{"compound": "rhombohedral Ti8C5", "space_group": "R-3m, no. 166", "method": "GGA-PBEsol", "electronic density of states near the Fermi level (within about 0.4 eV) [states/eV per atom]": 0.492}
{"compound": "orthorhombic NbTiO4", "space_group": "Cmmm, no. 65", "system": "(1 0 0) surface plane, 9.9 Å film", "method": "vdW-DF-cx", "work function Φ [eV]": 4.90}
{"compound": "rhombohedral ordered In0.4Al0.6N", "space_group": "R-3m, no. 166", "method": "GGA-PBE", "lattice parameter along the a axis [Å]": 3.057, "c-axis length [Å]": 37.99}
{"compound": "SrAlSnH", "space_group": "P3m1", "system": "(11-20) surface, 8.9 Å film", "method": "GGA-PBEsol", "VBM depth below vacuum [eV]": 3.90}
{"compound": "cubic NiAl3", "space_group": "Pm-3m, no. 221", "system": "(1 1 1) surface plane, 6.7 Å film", "method": "EAM (force field)", "specific surface energy [J m⁻²]": 1.27}
{"compound": "Cs2SnCl2I4", "space_group": "I4/mmm", "method": "SevenNet-l3i5+D3(BJ) (machine-learned potential)", "E_f [eV/atom]": -1.37}
{"compound": "hcp Ni", "space_group": "P63/mmc", "method": "WC", "computed bandgap energy [eV]": 0.00, "experiment": "Ni (phase not stated): band gap = 0 eV (a metal, no gap)"}
{"compound": "Mg2GeSiN4", "space_group": "Pc", "method": "DFT-LDA", "E_f [eV/atom]": -1.33}
{"compound": "tetragonal SrSnO3", "space_group": "I4/mcm", "method": "SevenNet-0 (machine-learned potential)", "cell volume per atom [Å^3/atom]": 13.8, "experiment": "SrSnO3 (Pnma): volume = 13.07 Å³/atom (diffraction)"}
{"compound": "monoclinic TiHf2S3Se3", "space_group": "Cm, no. 8", "method": "MACE-MPA-0+D3(BJ) (machine-learned potential)", "cell volume per atom [Å^3/atom]": 21.7}
{"compound": "BP", "system": "Ge substituting for B in a sheet, 1 in 16", "method": "r²SCAN", "remark": "doubtful: it includes the strain energy of another functional's geometry", "substitution energy [eV]": 1.97}
{"compound": "tetragonal Al3Ru2", "space_group": "I4/mmm, no. 139", "system": "(0 0 1) surface plane, 7.1 Å film", "method": "DFT-LDA", "specific surface energy [J m⁻²]": 1.52}
{"compound": "monoclinic PtHfS4", "space_group": "C2/m, no. 12", "method": "PET-OMat-S+D3(BJ) (machine-learned potential)", "cell volume per atom [Å^3/atom]": 20.0}
{"compound": "monoclinic Si3Ge2Sn", "space_group": "Cm, no. 8", "method": "PET-OMat-S (machine-learned potential)", "modulus of rigidity (Hill average) [GPa]": 42.20, "E_VRH [GPa]": 103.6, "ν (Hill average)": 0.227, "Vickers hardness HV from an empirical formula [GPa]": 6.373, "longitudinal acoustic velocity (polycrystalline average) [km s⁻¹]": 5.434, "transverse acoustic velocity vT in polycrystalline form [km s⁻¹]": 3.229}
{"compound": "trigonal Al2InSrAs", "space_group": "P3m1, no. 156", "system": "Pb atom occupying an As lattice site, 1 in 6", "method": "GGA-PBEsol", "substitution energy [eV]": 0.93}
{"compound": "tetragonal Al4CuRh", "space_group": "I422, no. 97", "method": "GGA-PBEsol", "remark": "doubtful", "electronic density of states near the Fermi level (within about 0.2 eV) [states/eV per atom]": 0.389}